Calculated properties

r2SCAN predicts that Al4P2AsSb (#160) has a formation energy per atom of -0.53 eV/atom.

BEEF-vdW predicts that RbCl2F (#123) has an electron effective mass of 0.64 m_0.

PBEsol predicts that Ca2PbSe3 (#164) has a static dielectric constant of 20.3.

MN15-L gives SnPbTi2O6 (#107) a hole effective mass mh* harmonically averaged over directions of 0.659 m_0.

MACE-MPA-0 (machine-learned potential) gives InFeB2O6 (R-3) (-1% uniaxial strain along [11-20]) (remark: not the ground state) an E_strained − E_unstrained of 0.774 meV/atom and an axial stress under uniaxial loading (tensile positive) of -2.469 GPa.

r2SCAN gives CdIn4P4Se (#160) a mass density of 4.887 g cm⁻³, a mean NN distance of 2.554 Å, a unit cell dimension a of 4.195 Å, a unit-cell edge length c of 51.82 Å and a mean Cd-site bond distance (CN = 4) of 2.629 Å.

vdW-DF predicts that CaMg2Se3 (#71) has a hole effective mass mh* harmonically averaged over directions of 0.420 m_0.

PBEsol predicts that NaAgPtCl6 (#149) has a calculated bandgap of 0.98 eV.

PBEsol gives ZnCd2C3N6 (#12) a calculated smallest valence-to-conduction band gap at the same k-point of 2.401 eV.

HISS gives Au3Ag2In (#187) a volume per atom of 18.5 A^3/atom.

BEEF-vdW predicts that Ta5Pt (#65) has a density of electronic states g(E) within roughly 0.2 eV on either side of the Fermi level of 0.801 states/eV per atom.

LDA gives Ra2ZnSeO6 (Fm-3m) (on the lattice of Ra2ZnTeO6) a calculated bandgap of 0.00 eV.

PBEsol predicts that ScRhCd4 (#216) has a compression modulus of 102 GPa.

PBEsol gives SrSnSeO6 (#149) a GH of 47.87 GPa, a Hill-averaged Young's modulus of 124.1 GPa, an elastic stiffness coefficient c11 of 226.5 GPa, an elastic stiffness coefficient c12 of 109.9 GPa and an elastic stiffness coefficient c13 of 51.99 GPa.

LDA gives Sn2Pb2SSe3 (R3m) (remark: doubtful: it includes the strain energy of another functional's geometry) a formation energy per atom of -0.48 eV/atom.

PBEsol gives BaSe3 (#113) a lowest q = 0 optical phonon frequency ν_opt (minus sign if imaginary) of 59.39 cm⁻¹, a direction-averaged lattice contribution to the thermal conductivity at room temperature of 1.113 W m-1 K-1, a phonon thermal conductivity κph in the plane normal to c at room temperature of 1.114 W m-1 K-1, a lattice thermal conductivity κL along c at room temperature of 1.111 W m-1 K-1 and an isotropic average of the lattice thermal conductivity tensor at room temperature in the absence of isotopic disorder of 1.120 W m-1 K-1. As measured, it has a thermal conductivity of 1.07 W/(m K) (polycrystal, 295 K, total thermal conductivity of a semiconductor).

N12 predicts that RbGeH3 (#11) has an ε∞ (isotropic average) of 3.388 and an isotropically averaged refractive index n(λ → ∞) of 1.841.

HSE06 predicts that Mg2YLu2In (#156) has a formation energy per atom of -0.29 eV/atom.

PBEsol predicts that Ruddlesden–Popper Cs2PbCl2I2 (remark: without LO-TO splitting) has a highest phonon wavenumber at q = 0 (without LO–TO splitting) of 144 cm⁻¹.

r2SCAN gives LaAu2ZnSi2 (#164) a density of electronic states g(E) within roughly 0.2 eV on either side of the Fermi level of 0.389 states/eV per atom, an unscreened plasma energy averaged over polarisation directions of 4.340 eV, an in-plane Drude plasma frequency of 4.341 eV, a free-carrier plasma energy in the c direction of 4.337 eV, a mean ρ0 × λ over crystal directions of 16.69 10⁻¹⁶ Ω m² and a ρλ perpendicular to the c-axis of 16.87 10⁻¹⁶ Ω m².

PBEsol gives RbLi2VO4 (#121) a compression modulus of 55 GPa.

BEEF-vdW gives MgZn3S3Te (#156) a calculated smallest valence-to-conduction band gap at the same k-point of 0.488 eV.

PBEsol gives BaSrPd4Sn4 (P-1) a density of electronic states g(E) within roughly 0.4 eV on either side of the Fermi level of 0.484 states/eV per atom, a highest zone-center phonon frequency of the computed cell of 193.9 cm⁻¹ and an enthalpy of mixing ΔH_mix from the C2/m end members BaPd2Sn2 and SrPd2Sn2 of 2.733 meV/atom.

r2SCAN predicts that AuCd-type MoPt (strained +2.4% in shear between [010] and [001]) (remark: without LO-TO splitting) has a highest phonon wavenumber at q = 0 (without LO–TO splitting) of 223 cm⁻¹.

r2SCAN predicts that ScAlN2 (#12) has a shortest center-to-vertex distance in the Sc coordination polyhedron of 2.135 Å and a first-shell Sc bond distance (max.) of 2.268 Å.

HSE06 gives Rb2MnI4 (#139) (under biaxial strain of -0.75% in the (001) plane) a magnetic moment of 0.00 μ_B/atom.

PBEsol predicts that AlSiCN (#156) (-0.8% [11-20] uniaxial strain) has a volume per atom of 10.4 A^3/atom.

PET-OMat-S (machine-learned potential) predicts that AlN (#160) (+1.6% [0001] uniaxial strain) has an E_strained − E_unstrained of 3.049 meV/atom and an axial stress under uniaxial loading (tensile positive) of 5.837 GPa.

PET-OMAD-S (machine-learned potential) gives PbCd2SeTe2 (#8) (+0.75% [010] uniaxial strain) a volume per atom of 35.4 A^3/atom.

MACE-MPA-0 (machine-learned potential) gives KBa2BiO5 (Immm) a formation energy per atom of -1.99 eV/atom.

GLLB-SC predicts that SrCaSSe (#160) has a calculated bandgap of 4.43 eV.

HSE06 predicts that Li2LaYSe4 (#10) has a calculated smallest valence-to-conduction band gap at the same k-point of 2.445 eV.